When LaPt6Ga4 in P-6m2 is calculated with r2SCAN meta-GGA, the bulk modulus B_0 is 175 GPa.

When BaGaAlO4 in C2 is calculated with an estimate of Ce³⁺'s light (r2SCAN+U ΔSCF and a learned potential's force constants, scaled to measurement) (remark: in a strongly distorted host), the predicted energy of the 5d–4f luminescence of Ce³⁺ is 3.52 eV.

When the (110) surface of Mg2CdTeSe2 in Cmc21 is calculated with r2SCAN+rVV10, the surface energy per unit area is 0.47 J m⁻².

When tetragonal Hf1 Sb1 Sc1 in I4/mmm is calculated with r2SCAN meta-GGA, the density is 8.42 g/cm^3, the energy above the convex hull of competing phases is 33 meV/atom, the cohesive energy (E_coh) is 5.05 eV atom⁻¹ and the D(E_F) is 0.92 per eV per atom.

We ran r2SCAN meta-GGA on a neutral missing oxygen atom in kotoite (Mg3(BO3)2) and found that its change in total supercell magnetisation on introducing a vacancy is 0.00 Bohr magnetons.

We ran r2SCAN+rVV10 on tetragonal B1 Cu3 Se4 in I-42m and found that its volume is 18.3 Å^3/atom.

When monoclinic Mn1 Na2 O4 Sn1 in P2/m is calculated with r2SCAN+U, the largest atom-resolved magnetic moment is 4.26 Bohr magnetons, the μ_0M_s is 0.00 T and the FM stabilisation energy against the most favourable competing order is -5 meV per magnetic atom.

We ran r2SCAN+rVV10 on the (012) face of triclinic Au1 I7 Pb2 in P-1 and found that its surface energy per unit area is 0.25 J m⁻².

When tetragonal Bi1 Ga3 Te2 in I4/mmm is calculated with r2SCAN+rVV10, the magnetic moment is 0.00 μB/atom.

When cubic La32 N31 Te1 in Pm-3m is calculated with r2SCAN meta-GGA, the magnetic moment is 0.00 μB/atom.

When the (010) face of monoclinic Ag2 F4 Ni1 in P2_1/c is calculated with r2SCAN meta-GGA, the surface energy per unit area is 0.57 J m⁻².

When a neutral Al vacancy in CaPtAl in Pnma (Al-rich) is calculated with r2SCAN meta-GGA, the defect formation enthalpy ΔH_f is 1.78 eV.

When orthorhombic Al1 Bi1 O4 in Cmmm is calculated with r2SCAN meta-GGA (remark: with most of the surface rearranged), the elongation of the Wulff shape is 1, the Wulff shape flatness is 1, the largest {hkl} Wulff area fraction is 27 %, the mean surface energy of the equilibrium morphology is 0.908 J m⁻², the energy of formation for a particle 5 nanometres in size is -1.758 eV atom⁻¹ and the Wulff crystal sphericity is 0.94.

We ran r2SCAN meta-GGA on triclinic La36 O72 Sb1 W5 in P-1 (remark: the magnetic order is undecided) and found that its largest atom-resolved magnetic moment is 0.03 Bohr magnetons, its μ_0M_s is 0.01 T and its absolute value of the spin polarization at E_F is 48 %.

We ran r2SCAN+D4 on tetragonal Nb2 Te1 in P4/nmm and found that its density is 7.96 g/cm^3, its energy above the convex hull of competing phases is 5 meV/atom and its D(E_F) is 0.75 per eV per atom.

When RbZn4P3 in P4/mmm is calculated with r2SCAN meta-GGA, the magnetic moment is 0.00 μB/atom.

When rhombohedral Bi2Te3 in R-3m is calculated with r2SCAN+rVV10, the work function difference ΔΦ between the two faces of a free-standing layer is 0.00 eV.

We ran r2SCAN meta-GGA on the (001) face of tetragonal Ga1 Ta1 Zn2 in P4/mmm and found that its surface energy per unit area is 1.80 J m⁻².

When hexagonal Sb3 Zn1 Zr5 in P6_3/mcm is calculated with r2SCAN meta-GGA, the magnetic moment is 0.00 μB/atom.

We ran r2SCAN meta-GGA on Mn3Ga9Si in P63/mmc (no spin) and found that its formation enthalpy is 0.05 eV atom⁻¹.

We ran the study of adsorption in HSE06 (starting from r2SCAN's structures) on the (112) face of tetragonal As1 Cu1 Ge1 Hf1 in P4/nmm and found that its hybrid-DFT (HSE06) adsorption energy for *H is -0.69 eV.

When AlB2-type ScB2 (without spin polarization) is calculated with r2SCAN meta-GGA, the volume is 10.1 Å^3/atom. Experiment gives ScB2 (P6/mmm) a volume of 10.08 Å³/atom (diffraction).

We ran r2SCAN+rVV10 on triclinic Bi8 Br4 S16 Sb3 W1 in P-1 and found that its formation enthalpy is -0.46 eV atom⁻¹.

We ran r2SCAN+rVV10 on 2H-TaS2 and found that its volume is 19.7 Å^3/atom. When TaS2 (P63/mmc) is measured, the volume is 19.18 Å³/atom (diffraction).

When trigonal Ga2 Y3 Zn1 in P-3m1 is calculated with r2SCAN meta-GGA, the bulk modulus B_0 is 70 GPa.

We ran r2SCAN meta-GGA on tetragonal Al3 Fe4 Si1 in I4/mmm and found that its magnetic moment is 0.00 μB/atom.

When monoclinic Cd2 Te3 Zn1 in Cc is calculated with rev-vdW-DF2, the formation enthalpy is -0.40 eV atom⁻¹.

We ran r2SCAN+U on cubic Cu1 Fe3 O12 Sr4 in Im-3m and found that its magnetic moment is 0.50 μB/atom.

When an iron-for-yttrium substitution in monoclinic N3 W1 Y1 in C2/c is calculated with r2SCAN, against HSE06's band edges, the donor transition level below the conduction band minimum is 2.77 eV, the energy of the defect's acceptor level (E_VBM = 0) is 2.18 eV and the distance of the deepest charge transition level from the closer band edge is 1.20 eV.

We ran r2SCAN meta-GGA on monoclinic Pt1 Sr2 Zn3 in Cm and found that its average formation energy E_f for a vacancy set is 0.85 eV.

When tetragonal Be1 P2 Pb1 in I-42d is calculated with r2SCAN meta-GGA, the hydrogenic donor binding energy is 15.3 meV, the effective donor Bohr radius a_D is 26.5 Å and the total (electronic + ionic) dielectric constant ε_0 for screening of a point charge is 17.2.

We ran r2SCAN+rVV10 on a neutral missing arsenic atom in ruarsite (RuAsS) in P2_1/c (As-rich chemical potentials) and found that its defect formation enthalpy ΔH_f is 3.49 eV.